Computed values

1. rhombohedral NaO₂Ru in R3̄m: PET-OMat-S+D3(BJ) (machine-learned potential) (remark: without LO-TO splitting) maximum zone-center phonon frequency (no LO-TO splitting) 491 1/cm
2. tetragonal Bi₂PbTe₄ in I4̄m2: GFN1-xTB (tight binding) (remark: without LO-TO splitting) maximum zone-center phonon frequency (no LO-TO splitting) 156 1/cm
3. monoclinic AlIn₃P₄ in Cm: PET-OMat-S (machine-learned potential) (remark: without LO-TO splitting) maximum zone-center phonon frequency (no LO-TO splitting) 383 1/cm
4. NbSe2, sheet, +1.2% biaxial strain in its plane: DFT-PBE (remark: without LO-TO splitting) maximum zone-center phonon frequency (no LO-TO splitting) 275 1/cm
5. Ag4CuNiIn2 in Pmm2: MACE-MPA-0 (machine-learned potential) (remark: without LO-TO splitting) maximum zone-center phonon frequency (no LO-TO splitting) 166 1/cm
6. orthorhombic BCIn₂W₂ in Amm2: PET-MAD-S 1.6 (machine-learned potential) (remark: without LO-TO splitting) maximum zone-center phonon frequency (no LO-TO splitting) 637 1/cm
7. rock-salt scandium nitride: DFT-PBE (remark: without LO-TO splitting) maximum zone-center phonon frequency (no LO-TO splitting) 286 1/cm; vs expt.: ScN (Fm-3m): highest zone-centre phonon 340.7 cm⁻¹ (film, spectroscopic ellipsometry)
8. cubic carbon in Fd3̄m, under biaxial strain of +3% in the (110) plane, other dimensions fixed: PET-OMat-S+D3(BJ) (machine-learned potential) (remark: without LO-TO splitting) maximum zone-center phonon frequency (no LO-TO splitting) 1249 1/cm; vs expt.: unstrained C (diamond, Fd-3m): highest zone-centre phonon 1332 cm⁻¹ (single crystal, Raman)
9. Al2PAs in R3m: r²SCAN+D3(BJ) (remark: without LO-TO splitting) maximum zone-center phonon frequency (no LO-TO splitting) 428 1/cm
10. cooperite (platinum(II) sulfide), (001) biaxial strain, ε = -0.75%: DFT-r2SCAN (remark: without LO-TO splitting) maximum zone-center phonon frequency (no LO-TO splitting) 475 1/cm
11. tetragonal BST50 in I4mm, +3% uniaxial strain parallel to [100]: DFT-PBEsol (remark: without LO-TO splitting) maximum zone-center phonon frequency (no LO-TO splitting) 774 1/cm
12. iron(II) bromide, freestanding sheet, biaxial strain ε∥ = +2%: DFT-PBEsol (remark: without LO-TO splitting) maximum zone-center phonon frequency (no LO-TO splitting) 228 1/cm
13. trigonal C₂SiZr in P3m1, (0001) biaxial strain, ε = +1.6%: DFT-r2SCAN (remark: without LO-TO splitting) maximum zone-center phonon frequency (no LO-TO splitting) 832 1/cm
14. wurtzite zinc selenide in P6₃mc, (0001) biaxial strain, ε = +0.75%: DFT-PBEsol (remark: without LO-TO splitting) maximum zone-center phonon frequency (no LO-TO splitting) 213 1/cm; vs expt.: unstrained ZnSe (zinc blende, F-43m): highest zone-centre phonon 205 cm⁻¹ (powder, 300 K, Raman scattering)
15. NiAs-type AlP in P63/mmc, +0.5% biaxial strain in the (0001) plane: PET-OMat-S (machine-learned potential) (remark: without LO-TO splitting) maximum zone-center phonon frequency (no LO-TO splitting) 398 1/cm
16. orthorhombic BGa₂P₃ in Imm2, (001) biaxial strain, ε = +3%: r²SCAN+D4 (remark: without LO-TO splitting) maximum zone-center phonon frequency (no LO-TO splitting) 668 1/cm
17. B11 AgZr: EAM (force field) (remark: doubtful: it relaxed to a cell whose proportions differ from the given one's by over 8%; without LO-TO splitting) maximum zone-center phonon frequency (no LO-TO splitting) 193 1/cm
18. L12 PtNi3 in Pm-3m: DFT-PBEsol (remark: without LO-TO splitting) maximum zone-center phonon frequency (no LO-TO splitting) 265 1/cm
19. rhombohedral B₂CaO₆Pt in R3̄: PET-OMat-S (machine-learned potential) (remark: without LO-TO splitting) maximum zone-center phonon frequency (no LO-TO splitting) 1234 1/cm
20. cassiterite (tin dioxide), -0.75% uniaxial strain parallel to [001]: rigid-ion Morse (force field) (remark: without LO-TO splitting) maximum zone-center phonon frequency (no LO-TO splitting) 859 1/cm; vs expt.: unstrained SnO2 (rutile (cassiterite), P42/mnm): highest zone-centre phonon 773 cm⁻¹ (Raman)
21. tetragonal CdHg₄S₅ in I4̄m2: MACE-MPA-0 (machine-learned potential) (remark: without LO-TO splitting) maximum zone-center phonon frequency (no LO-TO splitting) 251 1/cm
22. rhombohedral Al₂NbO₆Sr in R32: MACE-MPA-0 (machine-learned potential) (remark: without LO-TO splitting) maximum zone-center phonon frequency (no LO-TO splitting) 789 1/cm
23. alpha-yttrium, uniaxial [112̄0] strain of +1.5%, laterally clamped: DFT-r2SCAN (remark: without LO-TO splitting) maximum zone-center phonon frequency (no LO-TO splitting) 159 1/cm
24. orthorhombic GeO₄V in Cmmm: PET-OMat-S (machine-learned potential) (remark: without LO-TO splitting) maximum zone-center phonon frequency (no LO-TO splitting) 777 1/cm
25. tetragonal BaCaHf₂O₆ in P4/mmm: DFT-PBEsol (remark: without LO-TO splitting) maximum zone-center phonon frequency (no LO-TO splitting) 830 1/cm
26. hcp Hf in P63/mmc: DFT-PBE (remark: without LO-TO splitting) maximum zone-center phonon frequency (no LO-TO splitting) 99 1/cm
27. rhombohedral CuO₆Sn₂Zn in R3: MACE-MPA-0 (machine-learned potential) (remark: without LO-TO splitting) maximum zone-center phonon frequency (no LO-TO splitting) 627 1/cm
28. orthorhombic CuF₄Ga in Cmmm: SevenNet-l3i5 (machine-learned potential) (remark: without LO-TO splitting) maximum zone-center phonon frequency (no LO-TO splitting) 445 1/cm
29. AlSb in Pmmn, +1.6% biaxial strain in the (100) plane: DFT-PBEsol (remark: without LO-TO splitting) maximum zone-center phonon frequency (no LO-TO splitting) 204 1/cm; vs expt.: unstrained AlSb (F-43m): highest zone-centre phonon 319 cm⁻¹ (infrared reststrahlen reflectivity)
30. ZrTa2N3 in I4/mmm: DFT-PBE (remark: without LO-TO splitting) maximum zone-center phonon frequency (no LO-TO splitting) 564 1/cm
31. PtTe2 in P-3m1, -0.5% biaxial strain in the (10-10) plane: DFT-PBEsol (remark: without LO-TO splitting) maximum zone-center phonon frequency (no LO-TO splitting) 176 1/cm
32. CdCl₄Zn, freestanding sheet, biaxial strain ε∥ = +1.2%: DFT (LDA) (remark: without LO-TO splitting) maximum zone-center phonon frequency (no LO-TO splitting) 259 1/cm